First-principles data

formula & symmetry & case & theory & remark & volume [Å³ per atom] & measured \\
\hline
WMoTe4 & P-3m1 & - & rev-vdW-DF2 & - & 25.4 & - \\
EuSrO2 & P4/mmm & - & SevenNet-0 (machine-learned potential) & - & 17.0 & - \\
LiInSe2 & Pna21 & -1% biaxial strain in the (010) plane & WC & - & 26.1 & - \\
CaLi2 & I4/mmm & - & AM05 & - & 27.6 & CaLi2 (Fd-3m): volume = 28.94 Å³/atom (diffraction) \\
MgSnN2 & R3m & - & PW91 & - & 14.9 & - \\
MgHfAgTl & F-43m & - & GGA-PBE & - & 21.0 & - \\
InGaO3 & P63/mmc & - & PBE+D3(BJ) & - & 12.0 & volume = 11.42 Å³/atom (diffraction) \\
Mn5CuSe6 & R-3 & - & GGA-PBE & not the ground state & 18.7 & - \\
Cu4AlVO6 & F222 & - & SevenNet-l3i5 (machine-learned potential) & - & 10.0 & - \\
InScO3 & P63/mmc & - & GGA-PBE & - & 13.1 & - \\
MgSnGe2N4 & Cm & - & PET-MAD-S 1.6 (machine-learned potential) & - & 13.3 & - \\
GaAl3P3As & Pmm2 & - & GGA-PBE & - & 21.5 & - \\
HfWSbP & Imm2 & - & GGA-PBE & - & 18.9 & - \\
WAs2 & C2/m & biaxially strained by -1.6% in the (010) plane & GGA-PBE & - & 17.0 & - \\
CsLaHf2O6 & P4/mmm & - & GGA-PBE & - & 14.5 & - \\
NbTi3O8 & C2/m & biaxially strained by -3% in the (001) plane & GFN1-xTB (tight binding) & - & 9.2 & - \\